Calculated properties

* rhombohedral ZnMgO2 (space group No. 160), (0001)-plane biaxial strain: +2.4%, cell clamped out of plane: TPSS calculated lowest direct band-gap energy E_dir 1.620 eV; vs experiment: ZnMgO2 (alloy, P63mc): band gap = 4.5 eV (film)
* Y2Au2MgSn (space group P3m1): revPBE atomic volume 24.4 Å3/atom
* monoclinic GaIn3N4 (space group No. 6), under biaxial strain of -1% in the (010) plane: DFT-PBEsol strain energy E_s 2.382 meV atom⁻¹, average of the two in-plane principal stresses (tension taken as positive) -2.533 GPa
* monoclinic W3Al2 (space group No. 12), in the Ti2W3 lattice: DFT-PBEsol nearest-neighbor distance averaged over all atoms 2.696 Å, mean distance between the aluminum site and the 14 closest atoms 2.909 Å
* cubic FeRuSr2O6 (space group No. 225): hybrid DFT (HSE06) largest atomic spin magnetic moment 4.002 μ_B
* 2H-SiC (space group P63mc), -0.5% uniaxial strain along [0001]: DFT (r2SCAN) lowest optical-branch frequency at the BZ center (negative for an imaginary mode) 271.2 cm^-1
* trigonal Al2ScIn3N6 (space group No. 157), -2.4% strain along the [11-20] axis, no transverse cell relaxation: DFT-PBE nearest-neighbor distance averaged over all atoms 1.985 Å, shortest bond length from N to its first coordination sphere 1.881 Å, d_max from N to its first coordination shell 2.188 Å
* orthorhombic NbHf2FeO8 (space group No. 35): TPSS largest atomic spin magnetic moment 2.699 μ_B
* monoclinic Zn3Cd2MgO6 (space group No. 8): DFT (r2SCAN) directionally averaged hole effective mass (harmonic mean) 0.576 m_0
* orthorhombic Ni3Pd3FeMn (space group No. 25), ε_[001] = +0.8%, uniaxial: DFT-PBEsol net spin moment 1.20 μB/atom
* trigonal SiGe (space group No. 164), under biaxial strain of +1.5% in the (0001) plane: DFT-PBE lowest optical-branch frequency at the BZ center (negative for an imaginary mode) 48.51 cm^-1
* monoclinic NbTaAl2O8 (space group No. 8), under biaxial strain of +3.6% in the (001) plane: PET-MAD-S 1.6 (machine-learned potential) atomic volume 12.4 Å3/atom
* tetragonal AgNaCl2 (space group No. 123): MACE-MPA-0+D3(BJ) (machine-learned potential) atomic volume 21.4 Å3/atom
* hexagonal TiSiC2 (space group No. 186), in the HfSiC2 lattice: DFT-PBEsol C33 196.0 GPa, C44 58.41 GPa
* Pb2SSe (space group P4/mmm), at 1 GPa: DFT (LDA) atomic volume 25.4 Å3/atom
* orthorhombic Co3Fe (space group No. 65), ε_[001] = +2.25%, uniaxial: EAM (force field) atomic volume 11.3 Å3/atom